Q: What does BEEF-vdW give for orthorhombic Cs2CdSn3Se8 [P212121, no. 19]?
A: The volume is 38.2 Å³/atom.
Measurements on it find a volume of 33.44 Å³/atom (293 K, diffraction).